DFT results

compound; space group; system; lab value; method; calculated widest gap near the Fermi level [eV]; calculated gap between filled and empty levels [eV]
willemite-II Si3N4; #220; -; Si3N4 (amorphous): band gap = 5.0 eV (stoichiometric); HSE03; 5.263; 5.263
gallium aluminum nitride (Ga3AlN4); #6; Sn on the Ga site (site 3 of 3), 16.7% Sn substitution; Al0.25Ga0.75N (alloy, amorphous): optical gap = 4.1 eV (film, from transmission cutoff near 300 nm, UV-visible transmission); PBE+D3(BJ); 1.464; 0.000
indium gallium aluminum nitride (InGaAlN3); #156; neutral Al-on-Ga antisite defect (site 2 of 2), 36-site supercell; -; HSE06@PBE; 1.611; 1.611
YScB2O6; #148; -; -; r²SCAN+rVV10; 5.104; 5.104
hafnium zirconium oxide (HfZr3O8); #115; -; -; HSE06; 5.814; 5.814
gallium aluminum oxide (GaAlO3); #161; -; GaAlO3 (alloy, R-3c): band gap = 6.45 eV (film, XPS energy-loss onset); BLYP; 3.958; 3.958
GaBP2; P3m1; -; -; LDA; 0.317; 0.317
PbSi5C6; #156; -; -; PBE+D3(BJ); 0.300; 0.300